Calculated properties

According to PBE, AgCo2Ni in I4/mmm (on the lattice of FeCo2Ni) has a D(E) averaged from about 0.2 eV below to about 0.2 eV above E_F of 1.208 states/eV per atom, an average v_F of 2.718 10⁵ m/s, a spin polarization around the Fermi energy of -76.05 % and a largest local magnetic moment (spin contribution) of 1.616 Bohr magnetons. Experiment gives LuIn3 (Pm-3m) a volume of 23.59 Å³/atom (diffraction). At the PBEsol level, LuIn3 intermetallic in Pm-3m shows a volume per atom of 23 Å^3/atom. According to r2SCAN+rVV10, alpha-Bi2SeO5 (under biaxial strain of +0.8% in the (001) plane) has a calculated lowest direct bandgap of 3.324 eV. According to PBEsol, PdPb4 intermetallic in Ccce (-1% [010] uniaxial strain) has a distance from Pd to its farthest first-shell neighbor of 2.900 Å and an average strain perpendicular to the loading direction of 0.398 %. At the r²SCAN level, Ni3Sn intermetallic in Fm-3m (remark: without LO-TO splitting) shows an ω_max(Γ) of 239 cm⁻¹. At the PET-OMat-S (machine-learned potential) level, TaCu intermetallic in Pm-3m shows an E_f of 0.2 eV per atom. At the PET-OMat-S (machine-learned potential) level, La2TiFeO6 (lanthanum titanium iron oxide) in Fm-3m shows a polycrystalline longitudinal elastic wave velocity v_l of 6.170 km s⁻¹, an aggregate shear-wave velocity V_S of 3.363 km s⁻¹ and a Θ_D (elastic) of 487.5 K. According to PBEsol, Ba2SrTi3O9 in Cmmm (-1% biaxial strain in the (001) plane) has a strain energy of 3.096 meV per atom and a mean biaxial stress (tension positive) of -3.838 GPa. At the PBEsol level, CaFeF4 in I4/mcm (-1.2% biaxial strain in the (001) plane) shows a strain along the (001) plane normal of 0.724 %. According to PBE, Mg3SSeTe in P3m1 (external pressure of 1 GPa) has a calculated band gap E_g of 1.5 eV. At the PBE level, Cd2ZnSe3 (cadmium zinc selenide) in I4/mmm (using the Eu2ZnSe3 cell parameters) shows an avg. NN distance r_NN of 2.687 Å and a ⟨d⟩ from the Cd site to its 6 NNs of 3.058 Å. According to PET-OMat-S (machine-learned potential), PdNi2 in P-3m1 has a lowest optical phonon frequency at Γ (imaginary shown as negative) of 96.17 cm⁻¹. At the LDA level, GeSi5N8 in I-4 (-1.5% uniaxial strain along [110]) (remark: doubtful) shows a directionally averaged hole effective mass (harmonic mean) of 1.248 m₀. At the PBE+D3(BJ) level, Be3MgO4 (beryllium magnesium oxide) in I-42m (under biaxial strain of -1.5% in the (100) plane) shows a volume per atom of 8 Å^3/atom. In experiments on HCrO2 (Pmn21), the volume is 7.70 Å³/atom (diffraction). According to PBEsol, HCrO2 in Pm has a volume per atom of 8 Å^3/atom. According to PBE, NbSiC2 in P3m1 (-0.8% biaxial strain in the (0001) plane) has a strain along the (0001) plane normal of 0.519 %.